Computed values

compound  symmetry  case  theory  remark  mean atomic volume [Å^3/atom]  measured
scandium tantalate (ScTaO$_4$)  Cmc2$_1$, No. 36  pressurized to 6 GPa  MACE-MPA-0+D3(BJ) (machine-learned potential)  -  12.2  -
CoNiSi$_4$  R$\bar{3}$m, No. 166  +0.75% [11$\bar{2}$0] uniaxial strain  MACE-MPA-0 (machine-learned potential)  -  13.2  -
Hf2TiP2O  I4/mmm  -  SevenNet-0 (machine-learned potential)  -  16.0  -
Cd$_2$MnO$_8$V$_2$  Cmce, No. 64  -  PBE+U  -  13.6  -
HfO$_6$Sn$_2$Ti  Amm2, No. 38  +2.4% [001] uniaxial strain  GGA-PBEsol  -  13.5  -
AlLuO$_6$Sc$_2$  P$\bar{6}$m2, No. 187  pressurized to 3 GPa  PET-MAD-S 1.6 (machine-learned potential)  -  11.7  -
Cd$_2$SSe  P$\bar{6}$m2, No. 187  +2.4% biaxial strain parallel to (0001)  PBEsol+D3(BJ)  -  21.3  -
O$_6$Ti$_2$Zr  C2, No. 5  +1.5% biaxial strain parallel to (100)  CHGNet 0.3.0 (machine-learned potential)  -  22.1  -
BrFNa$_2$  R$\bar{3}$m, No. 166  -  PET-MAD-S 1.6 (machine-learned potential)  -  18.7  -
CoNi$_4$Si$_{10}$  I4/m, No. 87  pressurized to 10 GPa  GGA-PBEsol  -  12.2  -
MoS$_2$Se$_2$W  P$\bar{6}$m2, No. 187  +0.75% [1$\bar{1}$00] uniaxial strain  r²SCAN+D3(BJ)-ATM  -  19.5  -
titanium aluminide (TiAl)  P$\bar{6}$m2, No. 187  +1% biaxial strain parallel to (0001)  MEAM (force field)  -  17.0  -
Ga$_2$O$_5$Si  Pnma, No. 62  -1% biaxial strain parallel to (010)  GFN1-xTB (tight binding)  -  12.0  -
Al$_2$B$_2$N$_3$Sb  P3m1, No. 156  -  PET-OMAD-S (machine-learned potential)  -  11.1  -
MoSe$_9$W$_2$  Cmmm, No. 65  -  GGA-PBEsol  -  31.7  -
AuAlSb4O12  P2/m  -  SevenNet-l3i5 (machine-learned potential)  -  12.5  -
Ag$_6$InZn  P4/mmm, No. 123  -  PET-OMAD-S (machine-learned potential)  -  16.8  -
hexagonal boron nitride  -  -1.6% [11$\bar{2}$0] uniaxial strain  rev-vdW-DF2  -  8.8  unstrained BN (P63/mmc): volume 9.04 Å³/atom (diffraction)
polar orthorhombic zirconia  -  -  LDA  doubtful  11.0  volume 11.28 Å³/atom (diffraction)
Mn$_6$N$_2$PtRu  P4/mmm, No. 123  +0.75% biaxial strain parallel to (001)  MACE-MPA-0 (machine-learned potential)  -  11.3  -
PbTi2SnO6  P4/mmm  at 3 GPa  GGA-PBE  -  12.2  -
S$_4$SnZr  P$\bar{3}$m1, No. 164  -  PBE+D3(BJ)  -  22.1  -
PtSi$_4$Ti$_3$  Pm, No. 6  -  GGA-PBE  -  14.9  -
N$_2$S$_2$SiV$_2$  P$\bar{6}$m2, No. 187  -0.8% biaxial strain parallel to (0001)  GGA-PBEsol  -  11.2  -